First-principles data

1. stannite-type copper cobalt tin sulfide: r²SCAN+D3 spin magnetic moment μ_S on the cobalt atom 2.21 Bohr magnetons
2. cobalt phosphorus trisulfide [C2/m, #12]: HSEsol spin magnetic moment μ_S on the cobalt atom 2.56 Bohr magnetons; vs measured: ordered moment = 3.5 μB (monoclinic layered, single crystal, for Co, 10 K, single-crystal neutron diffraction)
3. MnP-type cobalt monophosphide: BEEF-vdW spin magnetic moment μ_S on the cobalt atom 0.00 Bohr magnetons
4. rock-salt cobalt(II) oxide: r²SCAN+U spin magnetic moment μ_S on the cobalt atom 2.59 Bohr magnetons; vs measured: ordered moment = 3.8 μB (NaCl type, for Co, extrapolated to 0 K)
5. cubic CoSe2 [Pa-3]: r²SCAN spin magnetic moment μ_S on the cobalt atom 1.11 Bohr magnetons
6. RbCoF3 [Pm-3m]: vdW-DF2 spin magnetic moment μ_S on the cobalt atom 2.53 Bohr magnetons; vs measured: RbCoF3 (phase not stated): ordered moment = 3 μB (for Co, 4.2 K)
7. Heusler Co2MnGe: HSE06+D3 spin magnetic moment μ_S on the cobalt atom 1.13 Bohr magnetons, spin magnetic moment μ_S on the manganese atom 3.50 Bohr magnetons; vs measured: ordered moment = 0.93 μB (for Co, XMCD), ordered moment = 3.61 μB (for Mn, spin moment, neutron scattering)
8. Co2VGa [Fm-3m]: vdW-DF3-opt2 spin magnetic moment μ_S on the cobalt atom 0.92 Bohr magnetons, spin magnetic moment μ_S on the vanadium atom 0.22 Bohr magnetons
9. Heusler Co2TiAl [Fm-3m]: r²SCAN+D3 spin magnetic moment μ_S on the cobalt atom 1.07 Bohr magnetons; vs measured: ordered moment = 0.35 μB (for Co)
10. alpha-cobalt(II) iodide [P-3m1, #164]: HSEsol spin magnetic moment μ_S on the cobalt atom 2.60 Bohr magnetons
11. spinel CoCr2O4 [Fd-3m]: r²SCAN+rVV10 spin magnetic moment μ_S on the cobalt atom 2.38 Bohr magnetons, spin magnetic moment μ_S on the chromium atom 2.41 Bohr magnetons
12. BaCoF4 [Cmc21, #36]: RPBE spin magnetic moment μ_S on the cobalt atom 2.54 Bohr magnetons; vs measured: ordered moment = 3.4 μB (for Co, 4.7 K)